DFT results

When TiSiC2 (P3m1) (P3m1 order with 25% unlike pairs) is calculated with PBEsol, the volume is 11.6 Å³/atom.
We ran optB88-vdW on Zn2SSe (P-4m2) and found that its volume is 22.2 Å³/atom.
When AgCuBr₂ (P3m1, No. 156) (+0.5% (0001) biaxial strain) is calculated with PBE, the volume is 27.1 Å³/atom.
In experiments on ZnTe (F-43m), the volume is 28.08 Å³/atom (diffraction). When zinc-blende ZnTe is calculated with SevenNet-l3i5 (machine-learned potential), the volume is 29.6 Å³/atom.
When NbSn (P63mc) is calculated with PBEsol, the volume is 25.2 Å³/atom.
In experiments on Ir (Fm-3m) at ambient pressure, the volume is 14.15 Å³/atom (diffraction). When hcp Ir (P6₃/mmc, No. 194) (under an applied pressure of 5 GPa) is calculated with r2SCAN, the volume is 14.2 Å³/atom.
When ordered Ge₀.₅Si₀.₅O₂ (Cmmm, No. 65) is calculated with PBE, the volume is 9.0 Å³/atom.
When GeTe (Fm-3m) at ambient pressure is measured, the volume is 27.27 Å³/atom (diffraction). We ran RPBE on rhombohedral GeTe (under an applied pressure of 6 GPa) and found that its volume is 25.4 Å³/atom.